DFT results

Formula & Symmetry & System & Method & Remark & Result & experiment \\
\hline
OsAlO$_{4}$ & P2$_{1}$/c & - & PBEsol & - & net magnetization 0.1 Bohr magnetons per atom & - \\
Cu$_{4}$AlSn & F-43m & - & PET-MAD-S 1.6 (machine-learned potential) & - & lowest zone-centre optic mode frequency (negative when imaginary) 32.48 cm^-1 & - \\
LuSc$_{2}$Sn$_{3}$O$_{6}$ & C2/m & - & r2SCAN & - & crystal density 6.445 g/cm^3; average nearest-neighbor distance 2.179 Å; length of lattice vector a 5.639 Å; b 9.759 Å; lattice constant c 6.973 Å; β angle of the conventional unit cell 105.7 deg & - \\
TiNbB$_{4}$ & Pmmm & (1,1) superlattice & AM05 & - & volume 9 Å³ per atom & - \\
CdSn$_{2}$I$_{6}$ & C2/m & ε_[100] = +0.5%, uniaxial & rVV10 & without LO-TO splitting & highest-frequency Γ mode without LO–TO splitting 132 cm^-1 & - \\
Cd$_{2}$ZnTe$_{3}$ & P3m1 & - & r2SCAN & without LO-TO splitting & highest-frequency Γ mode without LO–TO splitting 178 cm^-1 & - \\
InGa5P3Sb3 & P3m1 & at 1 GPa & r2SCAN & without LO-TO splitting & highest-frequency Γ mode without LO–TO splitting 362 cm^-1 & - \\
ZrSiP$_{2}$ & Pm & - & PET-OMAD-S (machine-learned potential) & without LO-TO splitting & highest-frequency Γ mode without LO–TO splitting 493 cm^-1 & - \\
ZnHg3S4 & R3m & - & PBEsol & - & volume 24 Å³ per atom & - \\
ordered Mg$_{0.5}$Zn$_{0.5}$O & C2/m & - & PBEsol & - & volume 10 Å³ per atom & - \\
Hf2TiSiC4 & P3m1 & - & PET-MAD-S 1.6 (machine-learned potential) & - & elastic stiffness constant C$_{44}$ 55.41 GPa; Poisson's ratio (Voigt–Reuss–Hill average) 0.319; polycrystalline longitudinal sound velocity 5.845 km/s; transverse sound velocity v$_{t}$ of the polycrystalline aggregate 3.012 km/s; Debye temperature from elastic constants 418.4 K & - \\
VNb$_{3}$C$_{2}$N$_{2}$ & P3m1 & - & SevenNet-0 (machine-learned potential) & - & G$_{Hill}$ 106.9 GPa; polycrystalline Young's modulus (Hill) 284.7 GPa; elastic stiffness constant C$_{11}$ 421.4 GPa; elastic stiffness constant C$_{12}$ 186.8 GPa; elastic stiffness constant C$_{13}$ 180.6 GPa; elastic stiffness constant C$_{33}$ 630.3 GPa & - \\
rubidium hydrogen sulfide & Cmcm & ε$_{biax}$ = +2% in the (001) plane & r2SCAN & - & strain-induced change in total energy 1.426 meV per atom; mean in-plane stress σ$_{∥}$ (positive = tensile) 0.431 GPa & - \\
Cs$_{2}$Al$_{2}$P$_{2}$S & C2/m & - & TASK & - & electron effective mass 0.41 m_e & - \\
Ga5As2Sb3 & R3m & - & HSE06 & - & volume 27 Å³ per atom & - \\
Ga$_{2}$Al$_{2}$TeSe$_{5}$ & P1 & - & HSE06 & - & mean Te–neighbor distance (2 nearest neighbors) 2.635 Å & - \\
BaIr2Cu & R3m & -2.4% biaxial strain in the (0001) plane & r²SCAN-L & - & average DOS within approximately ±0.2 eV of the Fermi level 1.017 states/eV per atom; ⟨v$_{F}$⟩ 2.596 10⁵ m/s; strain-induced change in total energy 30.49 meV per atom; mean in-plane stress σ$_{∥}$ (positive = tensile) -8.883 GPa & - \\
Pb2LaNbO6 & I4/m & - & PBEsol & without LO-TO splitting & highest-frequency Γ mode without LO–TO splitting 759 cm^-1 & - \\
ordered Mg$_{0.75}$Zn$_{0.25}$O & Imm2 & pressurized to 8 GPa & PBEsol+D3(BJ) & - & calculated band-gap energy 2.6 eV & - \\
ZrNi$_{2}$Cd$_{3}$ & P6/mmm & - & PBEsol+DMFT & - & largest persistent d-electron local moment in the paramagnet 0.093 μ_B; largest equal-time local magnetic moment of any d shell 0.959 μ_B; mass enhancement m*/m 1.214 & - \\
La2Pd2O5 & P42/m & +4.5% shear strain between [001] and [110] & HSE06 & - & calculated band-gap energy 2.9 eV & - \\
TiNi$_{2}$Si$_{2}$ & Fmmm & - & MS-B86bl & - & calculated band-gap energy 0.0 eV & - \\
3R graphite (carbon) & - & ε_[11-20] = -2%, uniaxial & rVV10 & doubtful: the gap is so narrow that the bands may be crossed or inverted & calculated min. direct gap 0.023 eV & unstrained C (Fd-3m): smallest direct gap 7.3 eV (ultraviolet reflectance with Kramers-Kronig analysis) \\
TeO2 & C2 & - & HISS & - & calculated band-gap energy 4.9 eV & TeO2 (amorphous): optical gap 3.37 eV \\